Simulation summary

ZnO (zinc oxide) in P3m1, no. 156 was studied in DFT-LDA, where its calculated direct band gap equals 0.684 eV. Experiment gives ZnO (P63mc) a band gap of 3.2 eV (bulk). IrSn₂ in Fm3̄m, no. 225 (+0.8% equibiaxial strain in (001)) was studied in r²SCAN, where its volume per atom equals 21.7 A^3/atom. Measurements on unstrained IrSn2 (Fm-3m) find a volume of 21.22 Å³/atom (diffraction). Within r2SCAN+SOC, Ag₃V in Pm3̄m, no. 221 is found to have a density of states N(E) averaged over approximately EF ± 0.2 eV of 0.516 states/eV per atom, a largest single-site spin moment (m_max) of 2.795 μ_B and a max. abs. orbital moment on a single atom of 0.027 μ_B. Within HISS, CoFeGe₄Y₂ in C2, no. 5 is found to have a density of states N(E) averaged over approximately EF ± 0.4 eV of 0.383 states/eV per atom. Ag₂Ga₂Y in I4/mmm, no. 139 (cell parameters taken from YAg₂Si₂) was studied in SCAN+rVV10, where its calculated band gap Eg equals 0.00 eV. VPt3Se6Te2 in P3m1 (+1% uniaxial strain along [11-20]) was studied in SCAN+rVV10 (remark: doubtful: the cells may differ in a second way, such as a distortion that only some of them made, so their differences needn't come from the stated change), where its density of states N(E) averaged over approximately EF ± 0.4 eV equals 0.320 states/eV per atom. Br₄MnRb₂ in Fmmm, no. 69 (-1% uniaxial strain parallel to [001]) was studied in BLYP, where its calculated band gap Eg equals 2.10 eV. GdO₁₂Ti₄Y₃ in Pm, no. 6 was studied in HSE (remark: not the ground state; doubtful: it includes the strain energy of another functional's geometry), where its ΔHf equals -3.41 eV/atom. ordered La₂Ni₃PtSi₀.₅Ge₃.₅ in I4̄2m, no. 121 was studied in GGA-PBEsol, where its C33 equals 193.2 GPa, its C44 equals 74.96 GPa and its VRH Poisson's ratio equals 0.330. Nb4Mo3Ni2 in P-3m1 (-2.25% uniaxial strain along [1-100]) was studied in HISS, where its density of states N(E) averaged over approximately EF ± 0.2 eV equals 0.578 states/eV per atom, its energy difference ΔE with respect to the unstrained lattice equals 5.532 meV per atom and its uniaxial stress (tension positive) equals -5.043 GPa. ordered Ge₀.₅Sn₀.₅Hf₂C₂ in I4̄, no. 82 was studied in r²SCAN (remark: doubtful), where its CBM effective mass equals 0.86 m_0. Within GGA-PBEsol, NiZn in Pm3̄m, no. 221 (cell parameters taken from NiNb) is found to have a density of states N(E) averaged over approximately EF ± 0.2 eV of 0.689 states/eV per atom, an avg. Fermi velocity vF of 4.314 10⁵ m/s and a largest single-site spin moment (m_max) of 0.000 μ_B. Fe₅Zn in P4/mmm, no. 123 was studied in r²SCAN, where its calculated band gap Eg equals 0.00 eV. AlGa₆Mg in P4/mmm, no. 123 (under 2.5 GPa) was studied in HSEsol, where its calculated band gap Eg equals 0.00 eV. Ge₂Ir₂Y in P4/nmm, no. 129 was studied in optB86b-vdW (remark: doubtful: it includes the strain energy of another functional's geometry), where its ΔHf equals -0.76 eV/atom. B₆NbV in Cm, no. 8 was studied in MACE-MPA-0 (machine-learned potential), where its lowest optical-branch frequency at the BZ center (negative for an imaginary mode) equals 228.3 cm-1. Au₄W in I4/mmm, no. 139 was studied in GGA-PBEsol (remark: doubtful), where its density of states N(E) averaged over approximately EF ± 0.2 eV equals 0.493 states/eV per atom. Within HSE, Ruddlesden–Popper Sr3V2O7 in I4/mmm (at 4.5 GPa) is found to have a magnetization M of 0.17 μ_B/atom. AlCuSSe in Pc, no. 7 (P1-ordered, unlike-pair fraction 50%) was studied in GGA-PBEsol (remark: doubtful: it relaxed to a cell whose proportions differ from the given one's by over 8%), where its volume per atom equals 19.6 A^3/atom. Within PET-MAD-S 1.6+D3(BJ) (machine-learned potential), Bi₆GeTe₁₀ in R3̄m, no. 166 (-1.2% equibiaxial strain in (0001)) is found to have a volume per atom of 33.5 A^3/atom. Within HSE, ordered Cs₀.₅Rb₀.₅Li₂As in Pmm2, no. 25 is found to have a calculated direct band gap of 1.365 eV. Within DFT-LDA, MgCN₂ (magnesium cyanamide) in R3̄m, no. 166 (-1% equibiaxial strain in (112̄0)) is found to have a hole effective mass mh* harmonically averaged over directions of 1.147 m_0, an energy difference ΔE with respect to the unstrained lattice of 2.048 meV per atom and an average in-plane stress (tensile positive) of -3.180 GPa. ordered In₀.₇₅Al₀.₂₅P₀.₃₇₅As₀.₆₂₅ in R3m, no. 160 was studied in PET-OMat-S (machine-learned potential), where its arithmetic mean of the Voigt and Reuss shear moduli equals 29.74 GPa, its VRH-averaged elastic modulus E equals 75.76 GPa, its C11 equals 99.62 GPa, its C12 equals 36.17 GPa, its C13 equals 29.76 GPa and its C33 equals 111.9 GPa. Within PET-OMAD-S (machine-learned potential), Ag10AlCd in C2/m (-1.5% biaxial strain in the (010) plane) is found to have an energy difference ΔE with respect to the unstrained lattice of 3.934 meV per atom and an average in-plane stress (tensile positive) of -2.529 GPa.